First-principles data

* Ca2Ni2Rh3B4 in Fmmm: DFT (r2SCAN) bulk modulus 169 GPa
* Rb2Mg2BiSb in P4mm: r2SCAN+rVV10 shifted to the HSE06 gap calculated onset–gap separation (E_onset − E_gap) 0.13 eV, direct absorption edge (α = 10 μm⁻¹) 2.47 eV, absorption coefficient at 589 nm from direct transitions 4.8 per μm, ideal solar conversion efficiency of a 0.5 micron thick PV cell without phonon-assisted absorption 27.5 %
* SrSb2F12 in #2: r2SCAN+rVV10 Vzz at the Sr nucleus -2.74 ×10²¹ V/m², ηQ(Sr) 0.50, Sr NQCC (absolute value) 20.2 MHz, frequency of the uppermost Sr NQR line 3.30 MHz, Vzz at the Sb nucleus 3.56 ×10²¹ V/m², ηQ(Sb) 0.61
* V4O9 in #65: r2SCAN+U closest V–O contact distance 1.67 Å
* Be2Rb4Cs2O5 in #12: r2SCAN + spin-orbit coupling valence-band spin splitting 0.00 meV, linear-in-k valence-band spin-splitting parameter 0.00 eV Å, spin splitting of the conduction band 0.00 meV, spin-splitting strength α in the conduction band 0.00 eV Å
* AlMo2V3 in #123: DFT (r2SCAN) ratio of absorption cross-section to particle volume for a small sphere suspended in water at wavelengths of 400 to 700 nm 9.9 μm²/μm³, ratio of absorption cross-section to particle volume for a small sphere suspended in water at wavelengths of 700 to 1350 nm 2.6 μm²/μm³
* hafnia (HfO2) in #60: DFT (r2SCAN) electron effective mass along [001] 0.76 mₑ, electron effective mass along the a axis 1.2 mₑ, me* along b 1.4 mₑ
* C7H6FNO in #14: r2SCAN+rVV10 bulk modulus 12 GPa
* FeBaI4 in #98: r2SCAN+U+rVV10 average Bader charge of Ba 1.53 e, average Bader charge of Fe 1.05 e, average Bader charge of I -0.64 e
* Hf2TiNi4As4 in Pm: DFT (r2SCAN) closest Ni–As contact distance 2.32 Å, closest Hf–As contact distance 2.59 Å, closest Ti–As contact distance 2.65 Å
* K2NaPaTe4 in P2/m: hybrid DFT (HSE06) calculated minimum vertical gap between the valence and conduction bands 1.83 eV, calculated Eg (with SOC) 1.43 eV, calculated smallest same-k valence-to-conduction gap with SOC 1.65 eV
* ScYTl2Te4 in #10: r2SCAN+rVV10 shifted to the HSE06 gap b-axis refractive index at 589 nm 3.74, index of refraction for 589 nm light polarized perpendicular to the bc-plane 3.75, n (E ∥ c, λ = 589 nm) 3.83
* AgSrSb in #11: r2SCAN+rVV10 volume 27 Å3/atom; vs expt.: AgSrSb (P63/mmc): volume = 27.93 Å³/atom (diffraction)
* ThCu2K2S4 in #12: DFT (r2SCAN) Cu NQCC (absolute value) 6.01 MHz, frequency of the uppermost Cu NQR line 3.29 MHz, Vzz at the Th nucleus 14.0 ×10²¹ V/m², ηQ(Th) 0.17, Th NQCC (absolute value) 1054 MHz, frequency of the uppermost Th NQR line 314 MHz
* AgPd3La3 in #12: DFT (r2SCAN) Vzz at the Ag nucleus 1.28 ×10²¹ V/m², ηQ(Ag) 0.43
* La4Sr2Sb3O2 in #139: r2SCAN+rVV10 Fermi-level DOS including spin-orbit effects 0.25 per eV per atom